Simulation summary

We ran r²SCAN on B8 BaO and found that its a is 3.787 Å and its unit-cell parameter c is 6.616 Å.
When Au6Pd5 [C2/m, #12] is calculated with r²SCAN, the a is 8.113 Å, the lattice parameter b is 10.56 Å and the unit-cell parameter c is 4.732 Å.
We ran r²SCAN on a Ta(Mo) center (site 4 of 4) in ordered MoGe0.75Si1.25 [P4mm, #99] (sublattice concentration 1/16) and found that its a is 3.249 Å, its unit-cell parameter c is 15.97 Å, its average distance from the dopant site to its 10 nearest neighbors is 2.654 Å and its ΔV/V (per-atom volumes) is 0.473 %.
We ran r2SCAN+D3(BJ) on a W(Mo) center in MoSe6V2 [P-1, #2] (sublattice concentration 1/4) and found that its a is 3.313 Å, its lattice parameter b is 7.418 Å, its unit-cell parameter c is 8.120 Å, its average distance from the dopant site to its 6 nearest neighbors is 2.549 Å and its ΔV/V (per-atom volumes) is 0.126 %.
We ran r²SCAN on Pd substituting for Pt in L12 TiPt3 [Pm-3m] (1 in 24) and found that its a is 3.920 Å, its average distance from the dopant site to its 12 nearest neighbors is 2.768 Å and its ΔV/V (per-atom volumes) is -0.098 %.
When a Mo(Zr) center in O2Zr [P42/nmc, #137] (sublattice concentration 1/8) is calculated with HSE, the a is 3.594 Å, the unit-cell parameter c is 5.082 Å, the average distance from the dopant site to its 4 nearest neighbors is 1.978 Å and the ΔV/V (per-atom volumes) is -2.052 %.
When a Sn(Si) center in PSiTe2Y4 [P2/m, #10] (sublattice concentration 1/4) is calculated with r²SCAN, the a is 7.284 Å, the lattice parameter b is 4.203 Å, the unit-cell parameter c is 7.482 Å, the average distance from the dopant site to its 6 nearest neighbors is 2.975 Å and the ΔV/V (per-atom volumes) is 1.306 %.
We ran r²SCAN on corundum-type O3Ti2 [R-3c, #167] and found that its a is 5.093 Å and its unit-cell parameter c is 13.78 Å. When it is measured, a = 5.157, c = 13.61 Å (corundum, 296 K, X-ray diffraction).
When TiAl2Cl8 [C2/c] is calculated with r2SCAN+D3(BJ), the a is 17.04 Å, the lattice parameter b is 7.504 Å and the unit-cell parameter c is 11.76 Å.
We ran r²SCAN on Zr2Ag4Zn3 [Fmmm] and found that its a is 5.011 Å, its lattice parameter b is 8.991 Å, its unit-cell parameter c is 13.51 Å, its volumetric mass density is 8.837 g/cm^3, its average distance from each atom to its closest neighbor is 2.679 Å and its smallest interatomic separation is 2.506 Å.
When Zr3CuAl3Si2 [P31m] is calculated with r²SCAN, the a is 6.737 Å and the unit-cell parameter c is 3.793 Å.
We ran HSE on Br5MoORb2 [I4mm, #107] and found that its a is 7.615 Å and its unit-cell parameter c is 10.39 Å.
We ran r²SCAN on BaO11Ti5 [P21/c, #14] and found that its a is 7.546 Å, its lattice parameter b is 14.09 Å and its unit-cell parameter c is 9.942 Å.
When TiNbGaAl [Pmmm] is calculated with r²SCAN, the a is 3.906 Å, the lattice parameter b is 4.009 Å and the unit-cell parameter c is 4.088 Å.
We ran r²SCAN on F6KRh [R-3, #148] and found that its a is 7.410 Å, its unit-cell parameter c is 7.229 Å, its volumetric mass density is 3.709 g/cm^3, its average distance from each atom to its closest neighbor is 1.989 Å and its smallest interatomic separation is 1.868 Å. In experiments on F6KRh (R-3), a = 7.46 Å (powder XRD).
When Hf3Zr2N5 [Cm] is calculated with GGA-PBEsol, the a is 5.988 Å, the lattice parameter b is 3.460 Å and the unit-cell parameter c is 14.24 Å.
When an Al(In) center (site 3 of 3) in GaIn6N7 [I-4m2, #119] (dopant: Al, 16.7%) is calculated with r²SCAN, the a is 3.406 Å, the unit-cell parameter c is 34.06 Å, the average distance from the dopant site to its 4 nearest neighbors is 1.942 Å and the ΔV/V (per-atom volumes) is -5.554 %.
We ran r²SCAN on a Zn(Cd) center (site 1 of 4) in Cd6S5Se [R3, #146] (sublattice concentration 1/12) and found that its a is 7.205 Å, its unit-cell parameter c is 20.31 Å, its average distance from the dopant site to its 4 nearest neighbors is 2.387 Å and its ΔV/V (per-atom volumes) is -2.091 %.
When a Ga(Ge) center in Al2BaGe2 [I4/mmm, #139] (sublattice concentration 1/10) is calculated with GGA-PBEsol, the a is 4.316 Å, the unit-cell parameter c is 12.07 Å, the average distance from the dopant site to its 4 nearest neighbors is 2.638 Å and the ΔV/V (per-atom volumes) is -0.971 %.
When an Er(Mo) center in tetragonal Ge2Mo (sublattice concentration 1/9) is calculated with GGA-PBEsol, the a is 3.327 Å, the unit-cell parameter c is 8.305 Å, the average distance from the dopant site to its 10 nearest neighbors is 2.800 Å and the ΔV/V (per-atom volumes) is 3.264 %.
When Co substituting for Ir in SrIrNi [Imma] (1 in 12) is calculated with r²SCAN, the a is 5.269 Å, the lattice parameter b is 5.382 Å, the unit-cell parameter c is 7.535 Å, the average distance from the dopant site to its 6 nearest neighbors is 2.656 Å and the ΔV/V (per-atom volumes) is 0.018 %.
When a Zr(Ti) center (site 1 of 2) in HfSe8Te2Ti4 [P-3m1, #164] (sublattice concentration 1/12) is calculated with r2SCAN+D3(BJ), the a is 3.633 Å, the unit-cell parameter c is 30.92 Å, the average distance from the dopant site to its 6 nearest neighbors is 2.663 Å and the ΔV/V (per-atom volumes) is 1.250 %.
We ran r²SCAN on an In(Ir) center (site 2 of 2) in Al2CrCuIr2Zr2 [P-4m2, #115] (sublattice concentration 1/8) and found that its a is 4.485 Å, its unit-cell parameter c is 6.355 Å, its average distance from the dopant site to its 8 nearest neighbors is 2.843 Å and its ΔV/V (per-atom volumes) is 1.488 %.
We ran r²SCAN on a Zr(Y) center in Ba2CaTe4Y [P2/m, #10] (sublattice concentration 1/4) and found that its a is 8.046 Å, its lattice parameter b is 4.621 Å, its unit-cell parameter c is 8.199 Å, its average distance from the dopant site to its 6 nearest neighbors is 3.078 Å and its ΔV/V (per-atom volumes) is -1.067 %.
We ran r²SCAN on As2Cu4Sr [P42/mnm, #136] and found that its a is 7.633 Å and its unit-cell parameter c is 3.923 Å.
We ran r²SCAN on a Cr(Ni) center in rhombohedral LaNiO3 (sublattice concentration 1/8) and found that its a is 5.478 Å, its unit-cell parameter c is 13.11 Å, its average distance from the dopant site to its 6 nearest neighbors is 1.918 Å and its ΔV/V (per-atom volumes) is 2.122 %.
We ran r²SCAN on a Li(Au) center (site 1 of 3) in Au4Ca2Ga3Mg [P-4m2, #115] (sublattice concentration 1/16) and found that its a is 4.332 Å, its unit-cell parameter c is 11.00 Å, its average distance from the dopant site to its 4 nearest neighbors is 2.641 Å and its ΔV/V (per-atom volumes) is -0.293 %.
When NbTa4W [P4/mmm, #123] is calculated with r²SCAN, the a is 3.280 Å, the unit-cell parameter c is 9.851 Å, the volumetric mass density is 15.67 g/cm^3, the average distance from each atom to its closest neighbor is 2.818 Å and the average distance between W and its 8 nearest neighbours is 2.799 Å.
We ran r²SCAN on a Si(As) center (site 2 of 5) in Al8As5In2Sb5 [P1, #1] (sublattice concentration 1/10) and found that its a is 4.211 Å, its lattice parameter b is 7.388 Å, its unit-cell parameter c is 17.60 Å, its average distance from the dopant site to its 4 nearest neighbors is 2.449 Å and its ΔV/V (per-atom volumes) is -0.049 %.
We ran GGA-PBEsol on Ag3Yb5 [Fmmm, #69] and found that its a is 10.86 Å, its lattice parameter b is 10.87 Å and its unit-cell parameter c is 14.18 Å.
We ran HSE on a two-dimensional structure of Te2W and found that its a is 3.519 Å and its distance between the outermost atomic planes is 3.591 Å.
We ran r²SCAN on a S(F) center in FH3K4 [Pm-3m, #221] (sublattice concentration 1/4) and found that its a is 5.647 Å, its average distance from the dopant site to its 6 nearest neighbors is 3.039 Å and its ΔV/V (per-atom volumes) is 6.323 %.